| formula | symmetry | system | lab value | functional | remark | result |
|---|---|---|---|---|---|---|
| La₂In₂Ge₂O | I4/mmm | - | - | r2SCAN meta-GGA | - | enthalpy of formation -0.9 eV per atom |
| BiI3-type FeCl₃ | - | - | volume = 23.04 Å³/atom (diffraction) | r2SCAN+rVV10 | not the ground state | V/N 23 Å^3/atom |
| Cu2ZnSnS4 | Pmc21 | - | - | HSE06 hybrid DFT | doubtful: it includes the strain energy of another functional's geometry | ΔE relative to the Pmn21 configuration 48.34 meV per atom |
| Mg₂Sn₃O₈ | C2/m | on the lattice of Mg2Ru3O8 | - | DFT (PBEsol) | - | bulk modulus 221 GPa |
| GaSiP | R3m | - | - | PET-OMat-S (machine-learned potential) | - | bulk modulus 80 GPa |
| InSc₄N₅ | I4/m | +1.5% biaxial strain in the (001) plane | - | PBE0 | - | calculated band-gap energy 2.7 eV |
| YGe₂TaO₈ | I4̄m2 | - | - | LAK | - | calculated band-gap energy 4.2 eV |
| Nb2ZrSeTe5 | P3m1 | +2.4% biaxial strain in the (0001) plane | - | MGGAC | - | calculated band-gap energy 0.0 eV |
| BeZnTe₂ | P4̄m2 | -1.5% biaxial strain in the (001) plane | - | DFT (PBEsol) | - | perpendicular strain ε_⊥ along the (001) normal 1.435 % |
| Hf₄Ir₃Au | Pm | - | - | BEEF-vdW | - | electronic density of states near the Fermi level (within about 0.2 eV) 0.650 states/eV per atom |
| HIrS₂ | Pmn2₁ | - | - | DFT-LDA | doubtful | conduction-band effective mass 0.24 mₑ |
| NiRh₂Ti₃ | P3̄m1 | on the lattice of NiRh2Al3 | - | r2SCAN meta-GGA | - | electronic density of states near the Fermi level (within about 0.2 eV) 0.999 states/eV per atom |
| In2Ga3N4Sb | R3m | - | - | DFT (PBEsol) | - | V/N 16 Å^3/atom |
| MgYRh₂Sn₂ | P3̄m1 | on the lattice of MgYRh2Ge2 | - | MACE-MPA-0 (machine-learned potential) | - | bulk modulus 172 GPa |
| TaNiGa | P6̄2m | +2% biaxial strain in the (0001) plane, other dimensions held | - | r2SCAN meta-GGA | - | mean nearest-neighbour (NN) spacing 2.503 Å; shortest Ga nearest-neighbour distance 2.427 Å; maximum first-shell bond length around gallium 2.470 Å |
| WTa₃S₇Te | Pm | - | - | r2SCAN+rVV10 | - | ⟨d⟩ from the Ta site to its 6 NNs 2.486 Å |